Calculated properties

orthorhombic As2B4PSb in Pmm2, No. 25 was studied in DFT-PBE (remark: doubtful), where its total (electronic + ionic) dielectric constant equals 10.6.

rhombohedral Ba2ClCuO2 in R-3m, No. 166 (-2% biaxial strain parallel to (0001)) was studied in DFT-PBEsol, where its total (electronic + ionic) dielectric constant equals 8.5.

Within DFT-PBEsol, ScAl2N3 in P63mc (+1.12% shear strain between [1-100] and [11-20]) is found to have a total (electronic + ionic) dielectric constant of 10.8.

Within DFT-PBEsol, tetragonal ClLaO in P4/nmm, No. 129 is found to have a total (electronic + ionic) dielectric constant of 15.5. In experiments on ClLaO (P4/nmm), the static permittivity is 10.8 (nanostructure, along c).

anatase-type O2Zr was studied in DFT (r2SCAN), where its total (electronic + ionic) dielectric constant equals 15.2. As measured, O2Zr (phase not stated) has a static permittivity of 25.

trigonal LuO3Y in P3m1, No. 156 was studied in DFT-PBE, where its total (electronic + ionic) dielectric constant equals 21.2.

monoclinic Lu2O7Si2 in P21/m, No. 11 was studied in DFT (r2SCAN), where its total (electronic + ionic) dielectric constant equals 9.5.

KBr in Pm-3m (at 2 GPa) was studied in DFT (LDA), where its total (electronic + ionic) dielectric constant equals 6.3. In experiments on KBr (B1, Fm-3m) at ambient pressure, the static permittivity is 4.9 (at 100 Hz to 10 GHz).

Within DFT-PBEsol, monoclinic Ca2N3V in C2/c, No. 15 is found to have a total (electronic + ionic) dielectric constant of 17.3.

rhombohedral CdO3Si in R-3c, No. 167 (using the MgSiO3 cell parameters) was studied in DFT-PBE, where its total (electronic + ionic) dielectric constant equals 15.5.

orthorhombic N2OSi2 in Cmc21, No. 36 (+2% [001] uniaxial strain, lateral dimensions fixed) was studied in DFT-PBEsol, where its total (electronic + ionic) dielectric constant equals 6.3. When unstrained N2OSi2 (Cmc21) is measured, the static permittivity is 6.17 (dielectric measurement at 1 MHz).

Within PBE+D3, cubic BaF2 is found to have a total (electronic + ionic) dielectric constant of 8.1. When it is measured, the static permittivity is 7.33 (fluorite, single crystal, at 1 MHz).

Within DFT-PBEsol, cubic BaF3Li in Pm-3m, No. 221 is found to have a total (electronic + ionic) dielectric constant of 14.6. In the lab, it shows a static permittivity of 11.71 (cubic).

Within DFT-PBEsol, half-Heusler PdSnTi (remark: doubtful) is found to have a total (electronic + ionic) dielectric constant of 28.5.

hexagonal CFKO3Sr in P-6m2, No. 187 (+3% [0001] uniaxial strain) was studied in DFT (r2SCAN), where its total (electronic + ionic) dielectric constant equals 10.0.

trigonal CdSSeZn in P3m1, No. 156 (+1% biaxial strain parallel to (0001)) was studied in DFT-PBE (remark: doubtful), where its total (electronic + ionic) dielectric constant equals 10.6.

monoclinic MgO6V2 in C2/m, No. 12 was studied in DFT-PBE, where its total (electronic + ionic) dielectric constant equals 12.1.

tetragonal Hf2O8SiTi in I-4m2, No. 119 was studied in DFT-PBEsol, where its total (electronic + ionic) dielectric constant equals 16.5.

trigonal Mo2SSe3 in P3m1, No. 156 (-0.75% biaxial strain parallel to (0001)) was studied in PBE+D3(BJ) (remark: doubtful), where its total (electronic + ionic) dielectric constant equals 14.4.

Within DFT-PBE, wurtzite SeZn in P63mc, No. 186 (-1% biaxial strain parallel to (0001)) (remark: doubtful) is found to have a total (electronic + ionic) dielectric constant of 10.3. In experiments on unstrained SeZn (F-43m), the static permittivity is 9.1 (clamped).

Within DFT-PBEsol, wurtzite SZn in P63mc, No. 186 is found to have a total (electronic + ionic) dielectric constant of 8.8. When SZn (phase not stated) is measured, the static permittivity is 8.37 (single crystal).

Within DFT-PBEsol, trigonal AlInN2 in P3m1, No. 156 (-4.5% [0001] uniaxial strain, lateral dimensions fixed) (remark: doubtful) is found to have a total (electronic + ionic) dielectric constant of 10.1.

Within DFT-PBE, YBi2O4Cl in P4/mmm (+2.25% uniaxial strain along [001]) is found to have a total (electronic + ionic) dielectric constant of 32.6.

Within DFT-PBE, orthorhombic InN4ScY2 in Pmmm, No. 47 (remark: doubtful) is found to have a total (electronic + ionic) dielectric constant of 256.6.

Within DFT (r2SCAN), TiO2 in Pnma (+2.25% shear strain between [100] and [010]) is found to have a total (electronic + ionic) dielectric constant of 12.6. In experiments on unstrained TiO2 (phase not stated), the static permittivity is 90 (ceramic, at 1 MHz).

Within PBEsol+U, LiCuS in F-43m (at 8 GPa) is found to have a total (electronic + ionic) dielectric constant of 8.8.

Within DFT-PBEsol, BC2N in P2221 (-0.8% biaxial strain in the (010) plane) is found to have a total (electronic + ionic) dielectric constant of 6.6.

Within DFT (LDA), tetragonal ClOY in P4/nmm, No. 129 (strained +3.38% in shear between [001] and [100]) is found to have a total (electronic + ionic) dielectric constant of 15.0.

Within DFT-PBEsol, AlP in F-43m (on the lattice of AlAs) is found to have a total (electronic + ionic) dielectric constant of 11.4. Measurements on unstrained AlP (zincblende, F-43m) find a static permittivity of 9.8.

Within DFT-PBEsol, rock-salt YbSe in Fm-3m is found to have a total (electronic + ionic) dielectric constant of 12.0.

Within DFT-PBEsol, hexagonal AlInO5Zn2 in P63/mmc, No. 194 (under biaxial strain of +2% in the (0001) plane, other dimensions fixed) is found to have a total (electronic + ionic) dielectric constant of 11.0.

Sr2ZnN2 in I4/mmm was studied in DFT-PBEsol (remark: doubtful), where its total (electronic + ionic) dielectric constant equals 17.3.